{"compound": "diamond-cubic Ge", "space_group": "Fd-3m", "method": "r²SCAN+rVV10", "volume [Å³ per atom]": 22.6, "experiment": "volume 22.63 Å³/atom (298 K, diffraction)"}
{"compound": "CaZrN2", "space_group": "R-3m, No. 166", "method": "r2SCAN meta-GGA", "volume [Å³ per atom]": 13.3}
{"compound": "ZnRuO4", "space_group": "Cmmm, No. 65", "method": "r2SCAN meta-GGA", "volume [Å³ per atom]": 10.6}
{"compound": "Co2As2O5", "space_group": "P-1, No. 2", "method": "r²SCAN+U", "volume [Å³ per atom]": 13.5}
{"compound": "Li6FeH8", "space_group": "Fm-3m", "method": "r2SCAN meta-GGA", "volume [Å³ per atom]": 7.9}
{"compound": "Cu3V2O8", "space_group": "P-1, No. 2", "method": "HSE06 hybrid DFT", "volume [Å³ per atom]": 12.8, "experiment": "volume 11.98 Å³/atom (diffraction)"}
{"compound": "SrMnF5", "space_group": "C2/c", "method": "r²SCAN+U", "volume [Å³ per atom]": 16.1}
{"compound": "Ta2CoB2", "space_group": "P4/mbm", "system": "no spin", "method": "r2SCAN meta-GGA", "volume [Å³ per atom]": 11.0}
{"compound": "Y3Te2", "space_group": "Pnma", "method": "r2SCAN meta-GGA", "volume [Å³ per atom]": 28.7}
{"compound": "Pr3Re2N6", "space_group": "I4/mmm, No. 139", "method": "r2SCAN meta-GGA", "volume [Å³ per atom]": 13.9}
{"compound": "Ti2Be3Ga", "space_group": "R-3m, No. 166", "method": "r2SCAN meta-GGA", "volume [Å³ per atom]": 12.1}
{"compound": "Ag3Cl2F", "space_group": "I4/mmm, No. 139", "method": "r2SCAN meta-GGA", "volume [Å³ per atom]": 19.3}
{"compound": "BiTaO4", "space_group": "Pnna, No. 52", "method": "r2SCAN meta-GGA", "volume [Å³ per atom]": 13.9, "experiment": "volume 13.72 Å³/atom (diffraction)"}
{"compound": "Cu2CdSnSe3S", "space_group": "Cm, No. 8", "method": "r2SCAN meta-GGA", "volume [Å³ per atom]": 23.7}
{"compound": "Sc2Se2S", "space_group": "C2/m, No. 12", "method": "r²SCAN+rVV10", "volume [Å³ per atom]": 22.8}
{"compound": "InOF", "space_group": "Fddd, No. 70", "method": "r2SCAN meta-GGA", "volume [Å³ per atom]": 12.6, "experiment": "volume 12.48 Å³/atom (diffraction)"}